Calculated properties

At the GGA-PBEsol level, Co3 Ni3 Ru2 in P4mm, #99 shows an electronic DOS in a window of about ±0.2 eV centered on the Fermi energy of 1.585 states/eV per atom, a spin polarisation near the Fermi level of -6.41 % and a largest local magnetic moment (spin contribution) of 1.121 Bohr magnetons.
According to WC, NaCl-type YAs (on the lattice of YP) has an electronic DOS in a window of about ±0.2 eV centered on the Fermi energy of 0.119 states/eV per atom.
At the GGA-PBE level, Gd1 Hg1 Mg1 Pt1 in F-43m, #216 shows an electronic DOS in a window of about ±0.2 eV centered on the Fermi energy of 0.612 states/eV per atom, an avg. Fermi velocity vF of 6.622 10⁵ m/s, a spin polarisation near the Fermi level of -5.26 % and a largest local magnetic moment (spin contribution) of 6.808 Bohr magnetons.
At the rVV10 level, B1 Ga1 N1 Sb1 in R3m, #160 shows an electronic DOS in a window of about ±0.2 eV centered on the Fermi energy of 0.132 states/eV per atom.
According to BLYP, N3 Nb2 V1 in Immm, #71 (at 3 GPa) has an electronic DOS in a window of about ±0.2 eV centered on the Fermi energy of 0.593 states/eV per atom, a spin polarisation near the Fermi level of 37.19 % and a largest local magnetic moment (spin contribution) of 1.567 Bohr magnetons.
At the r²SCAN level, Al2 C1 Hf4 N1 in P-3m1, #164 (+1.5% biaxial strain in the (0001) plane, other dimensions held) shows an electronic DOS in a window of about ±0.2 eV centered on the Fermi energy of 0.339 states/eV per atom.
According to AM05, ordered PtGe0.25Si0.75 in Pm, #6 (+1% biaxial strain in the (001) plane) has an electronic DOS in a window of about ±0.2 eV centered on the Fermi energy of 0.250 states/eV per atom.
At the DFT-LDA level, rock-salt ScN in Fm-3m (-2.4% uniaxial strain along [110], other dimensions held) shows an electronic DOS in a window of about ±0.2 eV centered on the Fermi energy of 0.038 states/eV per atom, an elastic strain energy of 9.454 meV atom⁻¹ and a uniaxial stress (tension positive) of -11.84 GPa.
At the r²SCAN level, rock-salt HfC in Fm-3m shows an electronic DOS in a window of about ±0.2 eV centered on the Fermi energy of 0.118 states/eV per atom, a Voigt–Reuss–Hill shear modulus of 197.6 GPa, a VRH-averaged elastic modulus E of 470.5 GPa, an elastic stiffness coefficient c11 of 534.8 GPa, an elastic stiffness coefficient c12 of 112.5 GPa and an elastic stiffness coefficient c44 of 189.1 GPa. As measured, HfC (Fm-3m) has a shear modulus of 179 GPa (rock salt), a Young's modulus of 424 GPa (rock salt), a C11 of 500 GPa (B1 NaCl, 298 K), a C12 of 114 GPa (B1 NaCl, 298 K) and a C44 of 180 GPa.
At the GGA-PBE level, Ni2BiBr in P-4m2 shows an electronic DOS in a window of about ±0.2 eV centered on the Fermi energy of 0.610 states/eV per atom and an avg. Fermi velocity vF of 1.565 10⁵ m/s.
According to GGA-PBEsol, TaNbMo2As4 in Pm (-2.4% biaxial strain in the (001) plane) has an electronic DOS in a window of about ±0.2 eV centered on the Fermi energy of 0.567 states/eV per atom.
At the WC level, ordered Sn0.375Si0.625 in R3m, #160 (remark: doubtful) shows an electronic DOS in a window of about ±0.2 eV centered on the Fermi energy of 0.036 states/eV per atom.